Simulation summary

Q: What does DFT (PBEsol) give for Na2Al2OSe3 [C2, monoclinic]?
A: The transverse sound velocity vt of the polycrystalline aggregate is 2.027 km s⁻¹ and the elastic Debye temperature θD is 242.1 K.

Q: What does vdW-DF3-opt1 give for Li2AuAs [P63/mmc, hexagonal]?
A: The formation energy from the elements is -0.57 eV per atom.

Task: estimate the MACE-MPA-0 (machine-learned potential) result for PdP2 [C2/c, monoclinic] (uniaxial strain ε = -1.6% along [001]).
Answer: V/N 17.0 Å³ per atom

Q: What does MACE-MPA-0 (machine-learned potential) give for CsKPdBr4 [I-4m2, tetragonal]?
A: The formation energy from the elements is -1.34 eV per atom.

Task: estimate the DFT (PBEsol) result for MgCN2 [R-3m] (at 4 GPa).
Answer: hole eff. mass (directional harmonic avg.) 1.133 mₑ

Q: What does mBEEF give for InAl2GaSb4 [I-4, tetragonal]?
A: The formation energy from the elements is -0.24 eV per atom.

Task: estimate the DFT (PBEsol) result for Cs2CdO2 [I4/mmm, tetragonal] (remark: doubtful).
Answer: hole eff. mass (directional harmonic avg.) 1.725 mₑ

Q: What does r²SCAN-L give for Cu2GeS2Te [Imm2, orthorhombic] (uniaxial strain ε = +2% along [010])?
A: The ΔE vs. the undeformed cell is 0.915 meV/atom and the uniaxial tensile stress (negative in compression) is 1.714 GPa.

Q: What does MACE-MPA-0 (machine-learned potential) give for LaZnSn2Si [I4mm, tetragonal]?
A: The elastic modulus C11 is 70.74 GPa, the elastic modulus C12 is 53.56 GPa, the elastic modulus C13 is 51.52 GPa, the elastic modulus C33 is 72.59 GPa and the elastic modulus C44 is 8.45 GPa.

Q: What does r2SCAN meta-GGA give for Rb2FeRuO6 [R3m]?
A: The V/N is 14.6 Å³ per atom.

Task: estimate the TASK result for B2Al2PAs3 [Cm].
Answer: calculated E_gap 1.13 eV

Task: estimate the DFT (PBEsol) result for XA-type Mn2FeAl (remark: doubtful).
Answer: formation energy from the elements -0.16 eV per atom

Q: What does r2SCAN meta-GGA give for Ti2TaPb [P4/mmm, tetragonal] (remark: without LO-TO splitting)?
A: The highest Γ-point phonon frequency is 255 cm^-1.

Task: estimate the HSE06 hybrid DFT result for Cd3Zn2Se2Te3 [Imm2, orthorhombic] (biaxially strained by -2% in the (010) plane).
Answer: frequency of the lowest Γ-point optical mode (negative values denote imaginary frequencies) 28.85 cm^-1

Task: estimate the r2SCAN meta-GGA result for Cu2HgSnSe2Te2 [Fmm2, orthorhombic].
Answer: a-axis length 8.579 Å, cell parameter along the b axis 8.600 Å, unit-cell edge length c 11.90 Å, density ρ 6.501 g/cm3, average nearest-neighbor distance ⟨dNN⟩ 2.533 Å and smallest first-neighbour distance of copper 2.448 Å

Task: estimate the DFT (PBEsol) result for Cd2InGa3O8 [R-3m, rhombohedral].
Answer: VRH shear modulus G 54.53 GPa, modulus of elasticity (Hill average) 147.0 GPa, elastic modulus C11 236.5 GPa, elastic modulus C12 113.9 GPa and elastic modulus C13 112.9 GPa

Q: What does WC give for CaAgZn2 [R3m]?
A: The calculated E_gap is 0.00 eV.

Q: What does DFT (PBEsol) give for rock-salt ZnO [Fm-3m] (+1.5% uniaxial strain along [001])?
A: The calculated E_gap is 0.82 eV.
Experiment gives unstrained ZnO (phase not stated) a band gap of 3.44 eV (direct, extrapolated to 0 K).

Q: What does DFT (PBEsol) give for InAl6N7 [R3m, rhombohedral]?
A: The frequency of the lowest Γ-point optical mode (negative values denote imaginary frequencies) is 65.94 cm^-1, the one-third of the trace of the high-frequency dielectric tensor is 5.112 and the static refractive index n(0) averaged over directions is 2.261.

Task: estimate the PET-OMAD-S (machine-learned potential) result for ordered Mg0.6Zn0.4O [R-3m, rhombohedral].
Answer: V/N 9.5 Å³ per atom

Task: estimate the DFT (PBEsol) result for ScRuIn [I4mm, tetragonal].
Answer: V/N 17.6 Å³ per atom

Q: What does PET-OMAD-S (machine-learned potential) give for α-Zn2V2O7 (biaxially strained by +1% in the (001) plane)?
A: The V/N is 13.4 Å³ per atom.
Experimentally, unstrained Zn2V2O7 (C2/m) has a volume of 12.71 Å³/atom (diffraction).

Q: What does vdW-DF2 give for Co2PdAl3 [P-3m1, trigonal]?
A: The V/N is 13.3 Å³ per atom.

Q: What does HSE06 hybrid DFT give for Ca2Pd3Al [R-3m]?
A: The formation energy from the elements is -0.91 eV per atom.